Experiment gives TaAs2 (C2/m) a = 9.35, b = 3.388, c = 7.76 Å (on the paper's own axes).
Task: estimate the PBEsol result for tantalum diarsenide (TaAs₂) (space group C2/m, No. 12) (ε_biaxial = -0.8%, strain plane (010)).
Answer: lattice parameter a 9.270 Å, b lattice parameter 3.390 Å and unit-cell edge length c 7.693 Å

Q: What does PBEsol give for a neutral Al-site vacancy (V_Al) in CsCl-type ruthenium aluminide (Al-rich limit, 32-atom supercell)?
A: The E_form is 4.59 eV.

Q: What does PBEsol give for a neutral Al interstitial in wurtzite AlN (space group P63mc) (36-atom cell, Al-rich) (remark: doubtful: it includes the strain energy of another functional's geometry)?
A: The E_form is 9.38 eV.

Task: estimate the PBE+D3(BJ) result for a 2D form of Sb₂SSeTe (space group P2₁/m, No. 11) (thickness 1 layer).
Answer: effective mass of electrons 0.14 m0

Task: estimate the r2SCAN result for a neutral Y-site vacancy (V_Y) in YCoGa₅ (space group P4/mmm, No. 123) (28 atoms/cell).
Answer: N(E) within ~0.4 eV of EF 0.347 states/eV per atom

Q: What does PBEsol give for ullmannite-type PdSbSe?
A: The N(E) within ~0.4 eV of EF is 0.394 states/eV per atom.

Task: estimate the PBEsol result for TiTaSi₄(010) surface (space group Amm2, No. 38) (slab thickness = 3.5 Å).
Answer: ⟨dNN⟩ 2.469 Å, extent of the slab's atomic coordinates along the surface normal 3.270 Å and smallest interatomic separation 2.368 Å

Q: What does PBEsol give for zinc blende copper(I) chloride(110) surface (space group F4̄3m, No. 216) (slab thickness = 5.6 Å)?
A: The conduction band minimum below the vacuum level is 3.92 eV.

Q: What does rSCAN give for Sb₂SeTe₂(010) surface (space group Pm, No. 6) (slab thickness = 10.5 Å) (remark: doubtful: it includes the strain energy of another functional's geometry)?
A: The γ_surf is 0.34 J/m².

Task: estimate the r2SCAN result for a Ge atom occupying a Si lattice site (Ge_Si) (site 5 of 5) in SiSn (space group Cm, No. 8) (sublattice concentration 1/15).
Answer: substitution energy E_sub -0.22 eV

Q: What does rVV10 give for GeSc₂SeTe₃(010) surface (space group Imm2, No. 44) (slab thickness = 8.6 Å)?
A: The calculated smallest direct gap is 0.619 eV.

Task: estimate the RPBE result for Si₂CGe (space group Pmn2₁, No. 31).
Answer: N(E) within ~0.2 eV of EF 0.110 states/eV per atom